Simulation summary

Ti₄ZnBi₂ (I4/mcm), (110) face by RPBE -> hydrogen adsorption energy calculated with the RPBE functional -0.88 eV
Ba₂GeN (Pnma) by r2SCAN+rVV10 -> V/N 27.5 Å³/atom
η-Ti₄Zn₂N by r2SCAN+rVV10 -> V/N 13.7 Å³/atom
B1 ScSb by r2SCAN+rVV10 -> mean linear thermal expansion coefficient at 300 K within the full quasi-harmonic approximation (r2SCAN) 10.9 10⁻⁶/K, absolute ratio of negative- to positive-Grüneisen mode contributions to thermal expansion at 300 K, calculated with r²SCAN 1 %
ThCr2Si2-type SmIr₂Si₂ by DFT-r2SCAN -> D_calc 11.71 g cm⁻³, energy relative to competing phases -97 meV atom⁻¹, Fermi-level density of states 0.38 per eV per atom
CdZn₂S₃ (Cc), neutral vacant zinc site (Va_Zn), Zn-rich by DFT-r2SCAN -> E_f 4.50 eV
Nd₂MgTiO₆ (P2₁/c), (111) face by DFT-r2SCAN (remark: 4f levels left out) -> ionisation energy 6.35 eV
Cd₂Ru₃O₈ (C2/m) by DFT-r2SCAN -> D_calc 6.83 g cm⁻³, energy relative to competing phases 65 meV atom⁻¹, cohesive energy 4.51 eV/atom
Au(SeO₃)Cl (P1̄) by r2SCAN+rVV10 -> separation between the STH level and the top of the valence band 0.57 eV, EST(h⁺) 0.12 eV
BaV₂O₆ (C222) by DFT-HSE06 -> computed minimum direct band gap 4.57 eV, D_calc 3.89 g cm⁻³, energy relative to competing phases -13 meV atom⁻¹
ScSb₃Te₆ (R3̄m), hafnium replacing antimony (Hf_Sb) by a hydrogen-like model (on r2SCAN+rVV10's band mass) (remark: a hydrogen-like estimate) -> HSE06 depth of the defect's deepest level from the nearer band edge 0.00 eV, EC − ED for Hf (HSE06) 0.00 eV
Y₄GaN₃ (P6₃/mmc), (213̄0) face by r2SCAN+rVV10 -> surface energy σ 1.63 J/m2
La₇InAl₇AsO₂₄ (P1) by r2SCANh -> computed energy gap 5.32 eV
CuGa₃As₂Se₂ (P4̄m2), neutral vacant selenium site (Va_Se), Se-rich by r2SCANh -> E_f 3.41 eV
BiTe (P-3m1), (0001) surface by vdW-DF-cx -> vacuum work function 4.78 eV
Ag₂BeGeSe₄ (I4̄) by DFT-HSE06 -> lowest antisite pair formation energy 0.98 eV
Cu₂HgSiTe₂Se₂ (C2), (101) face by HSE06, as a correction to r2SCAN+rVV10 -> ionisation energy calculated with HSE06 5.43 eV, HSE06 electron affinity 4.45 eV
Be35RhO36 (P3m1) by DFT-HSE06 -> computed energy gap 3.59 eV
Cd₇Si₈As₅P₁₂ (P1), no spin by r2SCANh -> formation enthalpy -0.20 eV/atom
SmMg₂Pt (Cmcm), (112) face by DFT-r2SCAN -> vacuum work function 3.64 eV
V₂Te₂O₉ (Fdd2) by DFT-HSE06 -> computed energy gap 3.59 eV [measured: band gap = 2.0 eV (single crystal, absorption edge)]
Ag₆SiO₄(SO₄) (I4₁/amd), neutral vacant silver site (Va_Ag) by DFT-r2SCAN -> M_tot(with vacancy) − M_tot(pristine) 0.00 μB
olivine Mg₂SiO₄ by r2SCANh -> computed minimum direct band gap 6.62 eV, D_calc 3.26 g cm⁻³, energy relative to competing phases -27 meV atom⁻¹ [measured: band gap = 8.7 eV (forsterite, 300 K, normal-incidence specular reflectance), density = 3.22 g/cm³ (forsterite, specific gravity)]
CeCuGe (P6₃/mmc) by DFT-r2SCAN -> V/N 21.2 Å³/atom [measured: volume = 20.97 Å³/atom (diffraction)]